{"compound": "GeSi2N4", "space_group": "No. 11", "system": "Va_{Ge}^{0}, 28-atom cell", "method": "DFT (LDA)", "remark": "doubtful: the moment doesn't fit the electron count, so bands are partly filled on this k-mesh", "net spin moment of the cell [μB]": 3.595, "largest spin moment on one atom [μB]": 0.583}
{"compound": "3R-MoS2", "space_group": "R3m", "system": "sheet, 3 layers", "lab value": "MoS2 (2H monolayer, P63/mmc): ionisation energy = 6.02 eV (monolayer, UPS)", "method": "revPBE", "remark": "doubtful", "ionization potential [eV]": 5.3}
{"compound": "alpha-GeSe", "space_group": "Pnma", "system": "sheet, 2 layers", "lab value": "GeSe (Pnma): electron affinity = 4.27 eV (ionisation energy less the band gap)", "method": "rev-vdW-DF2", "electron affinity [eV]": 3.7}
{"compound": "FeB-type TiSi (100)", "space_group": "No. 62", "system": "13.1 Å film", "method": "vdW-DF-C09", "work function [eV]": 2.8}
{"compound": "Sn4S5Se3", "space_group": "No. 160", "method": "DFT-PBEsol", "energy of formation [eV per atom]": -0.4}
{"compound": "SnSi3C2Ge2", "space_group": "No. 160", "system": "Ga_{Sn}, 1 in 4", "method": "DFT-PBEsol", "lattice constant a [Å]": 3.563, "lattice constant c [Å]": 36.24, "mean distance from the doped site to its 3 nearest neighbours [Å]": 2.094, "change in volume per atom [%]": -1.845}
{"compound": "RuGeS", "space_group": "Pmn21", "method": "PET-OMat-S (machine-learned potential)", "shear modulus (Hill average) [GPa]": 82.57, "Young's modulus (Hill average) [GPa]": 207.5, "Poisson's ratio (Hill average)": 0.256}
{"compound": "Al2B2PN3", "space_group": "No. 42", "method": "DFT-PBEsol", "highest zone-centre vibration of the computed cell [cm⁻¹]": 858.3}
{"compound": "Lu2AlGaB8", "space_group": "No. 38", "method": "DFT (LDA)", "remark": "doubtful: it includes the strain energy of another functional's geometry", "energy of mixing from LuAlB4 and LuGaB4 in the Cmmm structure [meV/atom]": 0.716}
{"compound": "Sn3SiGeC3", "space_group": "P3m1", "method": "revPBE", "density of states at the Fermi level [states/eV per atom]": 0.201}
{"compound": "NaBiS2 (11-20)", "space_group": "No. 166", "system": "4.0 Å film", "method": "MACE-MPA-0 (machine-learned potential)", "surface energy [J/m²]": 0.3}
{"compound": "Al2BN3", "system": "2D sheet", "method": "SevenNet-l3i5 (machine-learned potential)", "mean in-plane Young's modulus of the sheet [N/m]": 151.0}
{"compound": "Sb4AsTe4Br", "system": "2D sheet", "method": "DFT-r2SCAN", "remark": "doubtful", "electron affinity [eV]": 4.6}
{"compound": "ScGe", "space_group": "No. 63", "method": "DFT (LDA)", "density of states within about 0.2 eV of the Fermi level [states/eV per atom]": 0.512, "mean Fermi velocity [10⁵ m/s]": 4.311}
{"compound": "Ca2SnHfO6", "space_group": "No. 99", "method": "B3LYP", "theoretical band gap [eV]": 5.4}
{"compound": "TaSiC2", "space_group": "No. 156", "method": "DFT-PBE", "bulk modulus [GPa]": 197}
{"compound": "CaBi2 (001)", "space_group": "No. 63", "system": "4.5 Å film", "method": "DFT-PBEsol", "work function [eV]": 3.7}
{"compound": "WS2", "system": "neutral S vacancy in a sheet, 36-atom cell", "method": "DFT-PBEsol", "electron affinity [eV]": 4.4}
{"compound": "1T-NiTe2", "system": "Pt_{Ni}, 1 in 9", "method": "DFT-PBE", "remark": "doubtful: it includes the strain energy of another functional's geometry", "substitution energy [eV]": -0.4}
{"compound": "GeBi2Te4", "space_group": "No. 160", "method": "DFT-r2SCAN", "hole mass (harmonic mean over directions) [m_e]": 0.384}
{"compound": "cotunnite-type CaH2", "space_group": "Pnma", "system": "Sc substituting for Ca, 1 in 8", "method": "DFT-PBEsol", "remark": "doubtful: it includes the strain energy of another functional's geometry", "substitution energy [eV]": 0.8}
{"compound": "MoFeP (100)", "space_group": "No. 62", "system": "11.7 Å film", "method": "DFT-PBEsol", "remark": "doubtful", "density of states within about 0.2 eV of the Fermi level [states/eV per atom]": 0.970}
{"compound": "Mg2CdO3 (10-10)", "space_group": "No. 164", "system": "5.3 Å film", "method": "DFT (LDA)", "work function [eV]": 3.0}
{"compound": "Sb2S3", "space_group": "No. 166", "system": "2D sheet, 3 layers", "method": "HSE06@PBE", "ionization potential [eV]": 5.7}
{"compound": "ZrTi2N2O (110)", "space_group": "No. 107", "system": "8.7 Å film", "method": "DFT-r2SCAN", "surface energy [J/m²]": 1.3}
{"compound": "PtTe", "space_group": "No. 166", "system": "2D sheet, 3 layers", "method": "DFT-r2SCAN", "density of states within about 0.2 eV of the Fermi level [states/eV per atom]": 0.454}
{"compound": "HfTi2VO8", "space_group": "Cm", "method": "mBJ", "net moment [μB per atom]": 0.1}
{"compound": "As2Se3", "space_group": "No. 12", "system": "2D sheet, 4 layers", "lab value": "bulk As2Se3 (amorphous): optical gap = 1.76 eV (Tauc plot)", "method": "PBE+D3(BJ)", "theoretical band gap [eV]": 0.6}
{"compound": "PdNi (10-11)", "space_group": "No. 166", "system": "4.6 Å film", "method": "DFT-r2SCAN", "work function [eV]": 4.9}
{"compound": "AlN", "space_group": "F-43m", "system": "(110) surface, 10.9 Å film", "lab value": "AlN (F-43m): smallest direct gap = 5.93 eV (film, spectroscopic ellipsometry)", "method": "PBE0@PBE", "theoretical smallest direct gap [eV]": 4.701}
{"compound": "HfTiO4", "space_group": "P21212", "system": "F substituting for O (next to 2 Hf and 1 Ti), 12.5% F", "method": "DFT-PBE", "net spin moment of the cell [μB]": 1, "largest spin moment on one atom [μB]": 0.577}
{"compound": "WPtNi", "space_group": "No. 44", "method": "DFT (LDA)", "density of states within about 0.2 eV of the Fermi level [states/eV per atom]": 0.581, "mean Fermi velocity [10⁵ m/s]": 4.586}